Calculated properties

We ran DFT-LDA on substitutional selenium on the gallium site (Se(Ga)) in cubic gallium nitride (sublattice concentration 1/16) and found that its net spin moment of the cell is 1 μB and its largest spin moment on one atom is 0.444 μB. We ran MGGAC on HfZr₂PtAu₂Al₃ in Amm2, No. 38 and found that its density of states within about 0.4 eV of the Fermi level is 0.374 states/eV per atom. We ran r2SCAN meta-GGA on Mg substituting for Zn (site 2 of 2) in Zn2SiO4 in R-3 (1 in 12) and found that its lattice constant a is 13.95 Å, its lattice constant c is 9.294 Å, its mean distance from the doped site to its 4 nearest neighbours is 1.942 Å and its change in volume per atom is 0.018 %. When a (110) film of HfAuAg (about 8 Å thick, with Hg for the outermost Ag) is calculated with DFT (PBEsol), the work function is 4.50 eV. When SrPt₄Ga₂Al in R3̄m, No. 166 is calculated with mBEEF, the density of states within about 0.4 eV of the Fermi level is 0.364 states/eV per atom. When CdHg₅S₃Se₃ in Cm, No. 8 is calculated with DFT-LDA (remark: doubtful: it includes the strain energy of another functional's geometry), the energy of mixing from Hg2SSe and Cd2SSe in the R3m structure is 0.191 meV/atom. We ran DFT (PBEsol) on Cu substituting for Pt (10-fold site) in ZrPt7Ge2 in Fmmm (1 in 21) and found that its substitution energy is 0.82 eV. We ran DFT (PBEsol) on C substituting for N (site 2 of 4) in SnSi2N4 in Cc (1 in 16) and found that its net spin moment of the cell is 0.999 μB and its largest spin moment on one atom is 0.345 μB. We ran WC on substitutional platinum on the vanadium site (Pt(V)) in scheelite lutetium orthovanadate (sublattice concentration 1/4) and found that its theoretical widest gap near the Fermi level is 0.981 eV and its theoretical gap between filled and empty levels is 0.000 eV. When undoped LuVO4 (I41/amd) is measured, the band gap is 3.76 eV (optical absorption). When MnFe₇ (100) in Cmmm, No. 65 (5.6-Å-thick slab) is calculated with r2SCAN meta-GGA, the surface energy is 2.13 J/m². When SrZnSn₂ (010) in P2₁/m, No. 11 (13.5-Å-thick slab) is calculated with PET-OMat-S (machine-learned potential), the surface energy is 0.48 J/m². When HfZr₃GaSi in C2, No. 5 is calculated with PET-MAD-S 1.6 (machine-learned potential), the bulk modulus is 100 GPa. When the (110) surface of MnCu2Al Heusler alloy in Fm-3m (6.2 Å film) is calculated with MACE-MPA-0 (machine-learned potential), the surface energy is 1.45 J/m². We ran PET-MAD-S 1.6 (machine-learned potential) on Rb2PdSSe in Cmc21 (remark: without LO-TO splitting) and found that its highest zone-center phonon frequency is 311 cm⁻¹. We ran r²SCAN+D3(BJ) on a neutral sulfur-site vacancy (V(S)) (site 1 of 3) in ordered SnS₁.₂Se₀.₈ in P3̄m1, No. 164 (supercell of 45 atoms) and found that its mean outward shift of the defect site's first shell of neighbours is 0.074 Å and its largest shift of a host atom is 0.615 Å. When ordered Hf₀.₅Zr₀.₅H₂S₂ in C2/m, No. 12 is calculated with BEEF-vdW (remark: doubtful: the cell and its end members may not have kept one structure), the energy of mixing from HfH2S2 and ZrH2S2 in the C2/m structure is 0.496 meV/atom.